At the PET-OMAD-S+D3(BJ) (machine-learned potential) level, monoclinic Cs1 Li2 Rb1 Se4 Sn1 (P2) (remark: without LO-TO splitting) shows a highest phonon wavenumber at q = 0 (without LO–TO splitting) of 404 cm⁻¹. At the optB88-vdW level, tetragonal Au1 Cu2 Zn1 (P4/mmm) (remark: without LO-TO splitting) shows a highest phonon wavenumber at q = 0 (without LO–TO splitting) of 219 cm⁻¹. According to DFT-LDA, epsilon-In2S3 (+4.5% shear, axes [0001] and [1-100]) (remark: without LO-TO splitting) has a highest phonon wavenumber at q = 0 (without LO–TO splitting) of 354 cm⁻¹. Experiment gives unstrained In2S3 (beta, I41/amd) a highest zone-centre phonon of 368 cm⁻¹ (300 K, Raman). According to DFT (PBEsol), orthorhombic Cd1 O6 Pt1 Sn2 (Cmmm) ([001] axis strained by +1.5%, remaining dimensions unchanged) (remark: without LO-TO splitting) has a highest phonon wavenumber at q = 0 (without LO–TO splitting) of 692 cm⁻¹. According to r2SCAN meta-GGA, tetragonal Au3 Li1 Y4 (P4/mmm) (remark: without LO-TO splitting) has a highest phonon wavenumber at q = 0 (without LO–TO splitting) of 326 cm⁻¹. According to PET-OMAD-S (machine-learned potential), Ti3N4 (C2/m) (remark: without LO-TO splitting) has a highest phonon wavenumber at q = 0 (without LO–TO splitting) of 767 cm⁻¹. According to HSE06 hybrid DFT, tetragonal C1 Fe1 Y2 Zn1 (P4/mmm) (uniaxial [110] strain of +1.2%) (remark: without LO-TO splitting) has a highest phonon wavenumber at q = 0 (without LO–TO splitting) of 686 cm⁻¹. At the DFT (PBEsol) level, NaLi2P (Fm-3m) (remark: without LO-TO splitting) shows a highest phonon wavenumber at q = 0 (without LO–TO splitting) of 350 cm⁻¹. According to r2SCAN meta-GGA, monoclinic Al6 Mo1 Ti4 W1 (C2/m) ([010] axis strained by +1.6%, remaining dimensions unchanged) (remark: without LO-TO splitting) has a highest phonon wavenumber at q = 0 (without LO–TO splitting) of 359 cm⁻¹. At the r2SCAN meta-GGA level, rhombohedral B2 O6 Pb1 Sn1 (R-3) (uniaxial [0001] strain of +2%) (remark: without LO-TO splitting) shows a highest phonon wavenumber at q = 0 (without LO–TO splitting) of 1232 cm⁻¹. According to r2SCAN meta-GGA, PtS (R3m) (remark: without LO-TO splitting) has a highest phonon wavenumber at q = 0 (without LO–TO splitting) of 376 cm⁻¹. At the MACE-MPA-0 (machine-learned potential) level, RbLi2As (R-3m) (remark: without LO-TO splitting) shows a highest phonon wavenumber at q = 0 (without LO–TO splitting) of 405 cm⁻¹. According to HSE06 hybrid DFT, Heusler HfPd2In (remark: without LO-TO splitting) has a highest phonon wavenumber at q = 0 (without LO–TO splitting) of 152 cm⁻¹. At the SG4 level, orthorhombic Ca1 Mg2 Se3 (Immm) (remark: without LO-TO splitting) shows a highest phonon wavenumber at q = 0 (without LO–TO splitting) of 250 cm⁻¹. According to optB88-vdW, cubic Ca1 In1 Li1 Sc1 (F-43m) (remark: without LO-TO splitting) has a highest phonon wavenumber at q = 0 (without LO–TO splitting) of 267 cm⁻¹. According to SevenNet-l3i5 (machine-learned potential), tetragonal Au2 Ti3 (I4/mmm) (remark: doubtful: it relaxed to a cell whose proportions differ from the given one's by over 8%; without LO-TO splitting) has a highest phonon wavenumber at q = 0 (without LO–TO splitting) of 229 cm⁻¹.